B4BiAsSb2 (Amm2)
functional: HLE17
onset of strong absorption (10 per μm): 2.523 eV
reflectance at 589 nm: 35.10 %
refractive index at 589 nm: 3.902
extinction coefficient at 589 nm: 0.143
refractive index at 193 nm: 1.772
extinction coefficient at 193 nm: 3.105

C8H6S2 (P21/c, No. 14), uniaxial [001] strain of -0.75%
functional: rVV10
volume: 11.4 Å³/atom
experiment: unstrained C8H6S2 (P21/c): volume = 11.96 Å³/atom (173 K, diffraction)

Ge3Sn6C (R3m, No. 160)
functional: PET-OMAD-S (machine-learned potential)
volume: 27.0 Å³/atom

PS3F (Pc, No. 7), (100) in-plane biaxial strain of +3.6%
functional: HSE06+D3
longest distance from S to its first shell of neighbours: 2.117 Å

Sr3In4O9 (R32, No. 155)
functional: PBEsol
formation energy: -2.09 eV/atom

NiAl3 (Pmmm, No. 47), (001) in-plane biaxial strain of +0.8%
functional: EAM (force field)
volume: 13.9 Å³/atom

VGaO3 (P63/mmc, No. 194)
functional: r2SCAN+rVV10
largest spin moment on one atom: 1.862 μB

In2GaPAs2 (I-4m2, No. 119)
functional: LDA
shear modulus (Hill average): 34.60 GPa
Young's modulus (Hill average): 88.52 GPa
elastic constant C11: 119.0 GPa
elastic constant C12: 29.15 GPa
elastic constant C13: 51.48 GPa
elastic constant C33: 99.62 GPa

MnIr3Al2 (P-3m1, No. 164), at p = 20 GPa
functional: mBEEF
volume: 12.4 Å³/atom

CoNiAgCu (Pmm2, No. 25)
functional: r2SCAN+rVV10
volume: 12.5 Å³/atom

Al5P2AsSb2 (Imm2, No. 44), at p = 3 GPa
functional: MACE-MPA-0+D3(BJ) (machine-learned potential)
volume: 22.9 Å³/atom

Sr2CuPd3P4 (P-4m2, No. 115), with the lattice vectors of Sr2CuNi3P4
functional: r2SCAN
mean distance to the nearest neighbour: 2.497 Å
mean distance from the Pd site to its first shell of neighbours: 2.354 Å